Task: estimate the PBEsol result for the molybdenum cobalt palladium silicide Mo2CoPdSi2 (R-3m, no. 166).
Answer: formation enthalpy 0.3 eV atom⁻¹

Q: What does PBE+D3(BJ) give for TiWS2Se2 (P-6m2, no. 187)?
A: The N(E) within ~0.2 eV of EF is 0.390 states/eV per atom.

Q: What does PBE give for ordered Mg0.5Zn0.5O (R3m, no. 160) ((10-10) plane strained biaxially by +2%)?
A: The computed bandgap energy is 1.5 eV.
Experiment gives Mg0.5Zn0.5O (alloy, P63mc) a band gap of 4.5 eV (film).

Q: What does rigid-ion Morse (force field) give for Zn2SiO4-II (+3.6% axial strain in the [001] direction)?
A: The strain energy is 3.060 meV per atom and the uniaxial stress (+ tensile, − compressive) is 2.396 GPa.

Task: estimate the Stillinger-Weber (force field) result for a 2D form of tungsten sulfide WS2 (uniaxial strain of +0.5% parallel to the shortest primitive vector).
Answer: strain energy 0.269 meV per atom and in-plane uniaxial stress (+ tensile, − compressive) 0.607 N/m

Task: estimate the CHGNet 0.3.0 (machine-learned potential) result for a 2D form of hafnium molybdenum telluride HfMoTe4 (biaxial strain ε∥ = -0.8%).
Answer: strain energy 0.457 meV per atom and average in-plane stress σ2D (+ tensile, − compressive) -0.247 N/m

Q: What does PBEsol give for a sheet of Hf2ZrTaSe8 (-1% uniaxial strain in its plane, at right angles to a shortest lattice vector)?
A: The unit-cell edge length a is 3.642 Å, the b is 12.49 Å, the average distance from each atom to its closest neighbor is 2.619 Å, the thickness d from the bottommost to the topmost atom is 3.248 Å, the minimum first-shell distance around Ta is 2.583 Å and the maximum first-shell bond length around tantalum is 2.601 Å.

Q: What does PBEsol give for a 2D form of tungsten platinum sulfide WPtS4?
A: The N(E) within ~0.2 eV of EF is 0.459 states/eV per atom.

Q: What does PW91 give for Ru ((10-10) plane strained biaxially by -0.8%)?
A: The lowest optical phonon frequency at Γ (imaginary shown as negative) is 195.0 cm-1.

Q: What does RPBE give for AgAl5Te8 (F-43m) (remark: doubtful)?
A: The N(E) within ~0.4 eV of EF is 0.084 states/eV per atom.

Q: What does PET-OMat-S (machine-learned potential) give for the La-Zr-Ga-Pb compound LaZrGa2Pb2 (Amm2, no. 38)?
A: The cell volume per atom is 26 A^3/atom.

Task: estimate the EAM (force field) result for the Co-Ag-Al compound CoAg2Al5 (P-3m1, no. 164) (remark: doubtful: it relaxed to a cell whose proportions differ from the given one's by over 8%).
Answer: elastic constant C44 24.28 GPa, νH 0.353, polycrystalline longitudinal elastic wave velocity vl 5.183 km/s, transverse sound velocity vt of the polycrystalline aggregate 2.469 km/s and elastic-constant Debye temperature TD 327.6 K